Simulation summary

CdHgZn2Te3Se (space group Cm)
functional: Stillinger-Weber (force field)
cell volume per atom: 29.6 Å³ per atom

scheelite ScVO4, (001) plane strained biaxially by +1.5%
functional: r2SCAN+rVV10
cell volume per atom: 10.5 Å³ per atom
measured: unstrained ScVO4 (I41/amd): volume 11.79 Å³/atom (296 K, diffraction)

LuHBr2 (space group P6_3/mmc)
functional: vdW-DF-C09
cell volume per atom: 20.2 Å³ per atom

La5Ag (space group P4/mmm), +2% biaxial strain in the (110) plane
functional: HSE06
lowest Γ-point phonon frequency excluding acoustic modes (imaginary reported as negative): 39.26 cm-1

orthorhombic MgSiN2
functional: r2SCAN
a: 5.272 angstrom
unit cell dimension b: 6.453 angstrom
unit-cell parameter c: 4.985 angstrom
crystallographic density Dx: 3.149 g cm⁻³
avg. NN distance rNN: 1.822 angstrom
mean interatomic distance between silicon and its 4 nearest neighbouring atoms: 1.748 angstrom
measured: a = 5.282, b = 6.459, c = 4.986 Å (293 K, powder XRD, on the paper's own axes), density 3.12 g/cm³ (X-ray density, X-ray powder diffraction)

Li2BaP2 (space group I4/mmm)
functional: HSE06
cell volume per atom: 19.7 Å³ per atom

ZrSi2CGe2 (space group Imm2)
functional: r2SCAN+rVV10
remark: doubtful
density of states N(E) averaged over approximately EF ± 0.2 eV: 0.338 states/eV per atom

PbZrO3 (space group R-3), using the CaZrO3 cell parameters
functional: r2SCAN
avg. NN distance rNN: 2.094 angstrom
average of the 6 shortest interatomic distances from the Pb site: 2.486 angstrom

PbBrI (space group R-3m), (0001) plane strained biaxially by -1%
functional: HSE12s
calculated bandgap: 2.71 eV

MgSnO3 (space group P2_1/m), uniaxially strained by -2.4% along [010], zero transverse strain
functional: HSE06
remark: without LO-TO splitting
highest optical phonon frequency at Γ: 748 cm-1

MnAgGa (space group P6_3/mmc)
functional: r2SCAN
density of states N(E) averaged over approximately EF ± 0.2 eV: 0.473 states/eV per atom
spin polarization P close to the Fermi level: -46.45 %
maximum spin magnetic moment on a single atom: 4.088 μ_B

CuAlSe2 (space group P3m1)
functional: PBEsol
cell volume per atom: 21.6 Å³ per atom
measured: CuAlSe2 (I-42d): volume 21.54 Å³/atom (diffraction)

FeNi2Ge (space group Fm-3m)
functional: HSEsol
calculated bandgap: 0.00 eV

SnHg4Se4Te (space group I-4m2)
functional: PBEsol
cell volume per atom: 31.5 Å³ per atom

Cd4SnS3Se2 (space group Imm2), on the lattice of Pb4SnS3Se2
functional: PET-OMAD-S (machine-learned potential)
remark: without LO-TO splitting
highest optical phonon frequency at Γ: 241 cm-1

Sc3Pt2Sn3 (space group P-62m)
functional: PBEsol
K0: 106 GPa

KLi2As (space group R3m)
functional: BLYP
K0: 19 GPa

PtSe2 (space group R-3m)
functional: LDA
calculated lowest direct band-gap energy E_dir: 0.603 eV

AgLiTe (space group Pnma)
functional: PBEsol
calculated lowest direct band-gap energy E_dir: 0.556 eV

MgPb4Se5 (space group C2/m)
functional: r2SCAN
cell volume per atom: 27.8 Å³ per atom

BaMg3Te4 (space group P63/mmc)
functional: DD-RSH-CAM
calculated bandgap: 1.50 eV

CsAgAsCl6 (space group C2)
functional: HSE06
calculated bandgap: 0.00 eV

Mg3ScS4 (space group Cmmm)
functional: r2SCAN
formation energy from the elements: -1.73 eV per atom

Zn7Se4S2Te (space group Cm)
functional: HSE12s
calculated lowest direct band-gap energy E_dir: 1.980 eV